Calculated properties

Formula, Symmetry, Case, Theory, Remark, Result, experiment
Mn2CoCuSb2 (manganese cobalt copper antimonide), "P-4m2, #115", (100)-plane biaxial strain: +3%, revPBE, -, theoretical VBM–CBM gap 0.0 eV, -
RuFe intermetallic, "Cmmm, #65", -, DFT-r2SCAN, -, "near-Fermi-level density of states (DOS, window half-width ≈ 0.2 eV) 0.789 states/eV per atom; mean carrier speed at the Fermi energy 4.473 10⁵ m/s; spin polarisation in the vicinity of the Fermi level 18.30 %; largest atomic spin magnetic moment 3.061 Bohr magnetons", -
HfVSi4 (hafnium vanadium silicide), "Amm2, #38", -, PET-OMAD-S (machine-learned potential), -, incompressibility 146 GPa, -
FeCoB2 (iron cobalt boride), "I-4m2, #119", "+2% strain along [100], no Poisson relaxation", DFT-PBEsol, -, total magnetic moment per atom 0.4 μB/atom, -
TiHfLaLiO6, "F-43m, #216", -, DFT-PBEsol, -, electron band mass 0.60 m₀, -
Ba2BiTaO6 (barium bismuth tantalum oxide), "R-3, #148", "biaxially strained by +2.4% in the (10-10) plane, cell otherwise fixed", DFT-PBE, "doubtful: the cells may differ in a second way, such as a distortion that only some of them made, so their differences needn't come from the stated change", theoretical VBM–CBM gap 2.5 eV, "Ba2BiTaO6 (R-3): band gap 3.2 eV (film, 40 nm, optical absorption)"
Ti3V3Al2C4 (titanium vanadium aluminum carbide), "P3m1, #156", -, PET-OMAD-S (machine-learned potential), -, heat of formation -0.7 eV atom⁻¹, -
NiAs-type MoN, P63/mmc, -, rSCAN, -, "near-Fermi-level density of states (DOS, window half-width ≈ 0.2 eV) 0.460 states/eV per atom; mean carrier speed at the Fermi energy 7.063 10⁵ m/s", -